Simulation summary

rutile-type ZrO2 (P42/mnm) by DFT (r2SCAN) → calculated minimum direct band gap 4.128 eV; vs lab value: ZrO2 (monoclinic, P21/c): smallest direct gap 5.3 eV (electron energy loss spectroscopy)
Na2SeO4 (Fddd), on the lattice of Na2SO4 by PBE0@PBE → calculated minimum direct band gap 6.388 eV